First-principles data

When SSiTh (space group I4/mmm, tetragonal) is calculated with r2SCAN, the unit-cell edge length a is 3.911 angstrom and the unit-cell edge length c is 17.22 angstrom. We ran PBE+D3(BJ) on Mo3ReS8 (space group Pmm2, orthorhombic) and found that its density of electronic states g(E) within roughly 0.4 eV on either side of the Fermi level is 0.240 states/eV per atom, its Hill-averaged shear modulus GH is 42.91 GPa, its VRH-averaged elastic modulus E is 102.9 GPa and its polycrystalline Poisson's ratio ν (Hill average) is 0.199. When a neutral Ga_i center in AsBGaSb (space group R3m, rhombohedral) (28-atom supercell, referenced to the pure elements) is calculated with PBE (remark: doubtful: it includes the strain energy of another functional's geometry), the defect formation energy is 3.78 eV. When the (010) surface of NiPdSi2 (space group Pmn21, orthorhombic) (5.3-Å-thick slab) is calculated with LDA, the average nearest-neighbor distance is 2.310 angstrom, the slab thickness d between the centres of the outermost atoms is 4.223 angstrom and the min. internuclear distance is 2.249 angstrom. When the (100) surface of Al4Cu3 (space group C2/m, monoclinic) (13.0-Å-thick slab) is calculated with PBE, the vacuum work function is 4.29 eV. In experiments on Cd0.25Zn0.75S (alloy, P63mc), the band gap is 3.2 eV (film, optical absorption). We ran PBEsol on a neutral Va_S center (site 1 of 4) in ordered Cd0.25Zn0.75S (space group P3m1, trigonal) (cell size N_atoms = 32) and found that its calculated maximum gap around the Fermi energy is 1.399 eV and its calculated E_LUMO − E_HOMO is 1.399 eV. When a free-standing 2D crystal of FeI4Ni is calculated with PBEsol (remark: doubtful: the moment doesn't fit the electron count, so bands are partly filled on this k-mesh), the largest atomic spin magnetic moment is 3.333 μB. When GaInO4Zn (space group R3m, rhombohedral) is calculated with PBE, the cell volume per atom is 12.2 Å³/atom. When the (110) surface of fluorite-type Al2Pt (4.2-Å-thick slab) is calculated with rSCAN, the vacuum work function is 4.67 eV. We ran PBEsol on a free-standing 2D crystal of PbS2Se2Sn3 (remark: doubtful) and found that its electron affinity (EA) is 3.42 eV. We ran SevenNet-l3i5 (machine-learned potential) on Zr substituting for Nb in NbSiC2 (space group P3m1) (1 in 9) and found that its substitution energy E_sub is -0.28 eV. Experimentally, Cu3TaS4 (P-43m) has a = 5.514 Å (powder). We ran PBEsol on sulvanite-type Cu3TaS4 (space group P-43m) and found that its unit-cell edge length a is 5.415 angstrom.